First-principles data

wurtzite InSb [P63mc] by DFT-PBEsol => frequency of the lowest Γ-point optical mode (negative values denote imaginary frequencies) 28.66 1/cm
Zn5STe4 [R3m], +2.4% biaxial strain in the (0001) plane, other dimensions held by DFT-PBEsol => harmonic average of the effective mass of holes over crystal directions 0.189 m0, elastic strain energy 10.73 meV/atom, average of the two in-plane principal stresses (tension taken as positive) 2.736 GPa
rhombohedral LiHAs2O6 [R32] by PBE+D3(BJ) => E_f -1.12 eV atom⁻¹
orthorhombic GeSi3O8 [Immm], +6.75% shear deformation between [010] and [100] by GW (G₀W₀@PBE) => calculated minimum vertical band gap 6.525 eV
trigonal Sn7Si [P3m1], +0.75% equibiaxial strain in (10-10) by DFT-PBEsol => elastic strain energy 0.981 meV/atom, average of the two in-plane principal stresses (tension taken as positive) 0.650 GPa
fluorite-type MgF2 [Fm-3m], at 16 GPa by PBE+D4 => cell volume per atom 9.3 Å3/atom; vs expt.: MgF2 (P42/mnm) at ambient pressure: volume = 10.88 Å³/atom (diffraction)
CdZnS2 [R3m], -1% biaxial strain in the (10-10) plane by PET-OMat-S (machine-learned potential) => frequency of the lowest Γ-point optical mode (negative values denote imaginary frequencies) 52.69 1/cm
monoclinic La5N4Sb [C2/m], -1% equibiaxial strain in (010) by PET-OMat-S (machine-learned potential) => elastic strain energy 1.641 meV/atom, average of the two in-plane principal stresses (tension taken as positive) -1.089 GPa
face-centered cubic antimony by LAK => DOS near EF (about ±0.2 eV) 0.721 states/eV per atom, average electron speed at the Fermi level 13.40 10⁵ m/s
2H-WSSe [P63mc], +2% equibiaxial strain in (0001) by PET-OMAD-S+D3(BJ) (machine-learned potential) => cell volume per atom 18.2 Å3/atom
tetragonal MgZn2O3 [I-4m2], +0.5% equibiaxial strain in (100) by DFT-PBEsol => frequency of the lowest Γ-point optical mode (negative values denote imaginary frequencies) 114.8 1/cm, average ε∞ 4.235, orientationally averaged refractive index in the long-wavelength limit 2.058
tetragonal copper scandium oxide [P4/mmm] by DFT-PBEsol (remark: doubtful) => average Sc-site bond length (4 nearest neighbors) 2.374 Å
orthorhombic Hf2ZrNbO8 [Pmm2], +0.8% equibiaxial strain in (001) by PET-OMat-S (machine-learned potential) => cell volume per atom 11.4 Å3/atom
cubic DyPtBi [F-43m], -2.25% equibiaxial strain in (001), other strain components zero by DFT-PBE => nearest-neighbor distance averaged over all atoms 2.892 Å, min. Dy–1NN distance 2.892 Å, longest Dy–neighbour distance in the first coordination sphere 2.892 Å
SnGeSeS3 [P1], -1% uniaxial strain along [001] by DFT-PBEsol => elastic strain energy 0.262 meV/atom, axial stress under uniaxial loading (tensile positive) -0.293 GPa
trigonal Ga2AlN3 [P3m1], -1% uniaxial strain parallel to [11-20] by HSE06@PBE => calculated energy gap 3.67 eV; vs expt.: Ga2AlN3 (alloy, P63mc): band gap = 4.09 eV (film, photoluminescence peak)